{"formula": "tetragonal potassium borohydride", "case": "(100) surface plane, t_film = 11.6 Å", "xc": "HSE06", "calculated Eg [eV]": 6.46}
{"formula": "3R-WS2", "sg": "R3m", "case": "sheet, 3 layers", "xc": "TASK", "calculated Eg^dir [eV]": 1.971, "measured": "bulk WS2 (3R, R3m): smallest direct gap = 2.06 eV (77 K, A exciton transition energy, exciton binding not added)"}
{"formula": "Na2LiScCl6", "sg": "R3", "case": "neutral Cl vacancy (site 2 of 2), 40-atom cell, from the pure elements", "xc": "LDA", "remark": "doubtful: it includes the strain energy of another functional's geometry", "E_form [eV]": 4.41}
{"formula": "ordered WVS2.5Te1.5", "sg": "No. 156", "case": "substitutional Sb on the W site (next to 6 Te), site fraction 1/6", "xc": "LDA", "electronic DOS in a window of about ±0.4 eV centered on the Fermi energy [states/eV per atom]": 0.574, "spin polarization around the Fermi energy [%]": -6.38, "total spin moment per cell [Bohr magnetons]": 3.106, "largest on-site spin moment [Bohr magnetons]": 0.471}
{"formula": "alpha-lead(II) oxide", "sg": "No. 129", "xc": "vdW-DF-cx", "calculated maximum bandgap in the neighbourhood of the Fermi energy [eV]": 1.165, "calculated HOMO-LUMO gap [eV]": 1.165, "measured": "band gap = 1.94 eV (300 K, optical absorption)"}
{"formula": "Zn3Be2SSe4", "sg": "No. 119", "case": "neutral Se self-interstitial, pure-element reservoirs, 50-atom supercell", "xc": "r2SCAN+rVV10", "E_form [eV]": 2.20}
{"formula": "CaMgY2", "sg": "P4/mmm", "case": "(110) surface, 10.6 Å film", "xc": "HSE12s", "calculated Eg [eV]": 0.00}
{"formula": "NiCo6Ti5", "sg": "No. 71", "case": "(001) surface plane, t_film = 17.8 Å", "xc": "PBEsol", "workfunction [eV]": 4.47}
{"formula": "MnRhSi", "sg": "Pnma", "case": "Ir substituting for Rh, 1 in 8", "xc": "r2SCAN", "electronic DOS in a window of about ±0.4 eV centered on the Fermi energy [states/eV per atom]": 0.316, "spin polarization around the Fermi energy [%]": -16.23, "total spin moment per cell [Bohr magnetons]": 30.83, "largest on-site spin moment [Bohr magnetons]": 3.860}
{"formula": "Ru2MnTa3", "sg": "No. 123", "xc": "optB86b-vdW", "electronic DOS in a window of about ±0.4 eV centered on the Fermi energy [states/eV per atom]": 0.822}
{"formula": "LiNd2O3H", "sg": "Immm", "xc": "PBEsol", "calculated Eg [eV]": 0.00}
{"formula": "BaPt4In", "sg": "F-43m", "xc": "HSEsol", "remark": "doubtful", "electronic DOS in a window of about ±0.4 eV centered on the Fermi energy [states/eV per atom]": 0.272}
{"formula": "MnScF5", "sg": "No. 15", "case": "substitutional Sb on the Mn site, site fraction 1/4", "xc": "PBEsol+DMFT", "max. long-lived d moment (PM state) [Bohr magnetons]": 4.922, "largest instantaneous d-shell magnetic moment [Bohr magnetons]": 4.930}
{"formula": "BaAgAlGe2", "sg": "I-4m2", "xc": "PBEsol", "remark": "doubtful: it relaxed to a cell whose proportions differ from the given one's by over 8%", "atomic volume [Å3/atom]": 22.1}
{"formula": "In4ZnCa5", "case": "(110) thin film, approximately 8 Å thick, with Al on the outermost In sites", "xc": "PBEsol", "mean nearest-neighbor separation [Å]": 3.152, "thickness between the outermost atoms [Å]": 5.599, "substituent–host nearest-neighbor distance in the film [Å]": 3.085}
{"formula": "Al2K2O3F2", "sg": "No. 12", "case": "substitutional P on the O site (4-fold site), site fraction 1/12", "xc": "r2SCAN+D4", "total spin moment per cell [Bohr magnetons]": 1, "largest on-site spin moment [Bohr magnetons]": 0.445}
{"formula": "SnAl5Ca2Sr3", "sg": "No. 187", "xc": "r2SCAN", "electronic DOS in a window of about ±0.4 eV centered on the Fermi energy [states/eV per atom]": 0.373}
{"formula": "BiSr3S4", "sg": "No. 139", "case": "(100) surface plane, t_film = 15.0 Å", "xc": "HSE06", "remark": "doubtful: it includes the strain energy of another functional's geometry", "surface energy [J m⁻²]": 0.28}
{"formula": "GaNiZr4", "sg": "No. 97", "case": "neutral Ga-on-Ni antisite defect, 24-site supercell", "xc": "r2SCAN+rVV10", "electronic DOS in a window of about ±0.4 eV centered on the Fermi energy [states/eV per atom]": 1.053}
{"formula": "Os3O6Br5Cl", "sg": "No. 42", "xc": "MACE-MPA-0 (machine-learned potential)", "remark": "doubtful: it includes the strain energy of another functional's geometry", "ΔEf [eV per atom]": -0.87}
{"formula": "MgScAu2", "sg": "P63/mmc", "xc": "optPBE-vdW", "calculated Eg [eV]": 0.00}
{"formula": "MoLaO4", "sg": "No. 15", "case": "substitutional Cl on the O site (4-fold site), site fraction 1/16", "xc": "PBEsol+DMFT", "max. long-lived d moment (PM state) [Bohr magnetons]": 1.702, "largest instantaneous d-shell magnetic moment [Bohr magnetons]": 2.131}
{"formula": "Ge2Si5C5", "sg": "No. 156", "case": "substitutional Sn on the Si site (site 3 of 5), site fraction 1/20", "xc": "HISS", "electronic DOS in a window of about ±0.4 eV centered on the Fermi energy [states/eV per atom]": 0.072}
{"formula": "ZnNiPtHf", "sg": "No. 119", "xc": "HSE06", "electronic DOS in a window of about ±0.2 eV centered on the Fermi energy [states/eV per atom]": 0.210, "Fermi-surface average of vF [10⁵ m/s]": 2.637}
{"formula": "Lu2C3N6", "sg": "No. 155", "xc": "PBEsol", "atomic volume [Å3/atom]": 15.1, "measured": "volume = 15.16 Å³/atom (293 K, diffraction)"}
{"formula": "InCuCoNb", "sg": "No. 216", "case": "(110) surface plane, t_film = 6.5 Å", "xc": "r2SCAN+rVV10", "surface energy [J m⁻²]": 2.11}
{"formula": "SnHfS2", "sg": "No. 166", "case": "neutral Sn monovacancy, 36-site supercell", "xc": "r2SCAN", "electronic DOS in a window of about ±0.4 eV centered on the Fermi energy [states/eV per atom]": 0.389}
{"formula": "ReCoSr2O6", "sg": "No. 14", "case": "neutral O monovacancy (site 2 of 3), pure-element reservoirs, 40-atom supercell", "xc": "r2SCAN", "remark": "not the ground state; doubtful", "E_form [eV]": 4.73}
{"formula": "silver arsenate (Ag3AsO4)", "sg": "No. 218", "xc": "r2SCAN", "lattice constant a [Å]": 6.144, "measured": "a = 6.12 Å (cubic (H2_1))"}
{"formula": "Pb4Ni3La4", "sg": "No. 146", "xc": "optB88-vdW", "electronic DOS in a window of about ±0.4 eV centered on the Fermi energy [states/eV per atom]": 0.785}
{"formula": "chalcopyrite silver indium selenide", "sg": "No. 122", "case": "substitutional Re on the Ag site, site fraction 1/10", "xc": "PBEsol", "remark": "doubtful", "total spin moment per cell [Bohr magnetons]": 0.193, "largest on-site spin moment [Bohr magnetons]": 0.065}
{"formula": "SnReMo2S8", "sg": "No. 44", "xc": "HSE06", "electronic DOS in a window of about ±0.4 eV centered on the Fermi energy [states/eV per atom]": 0.056}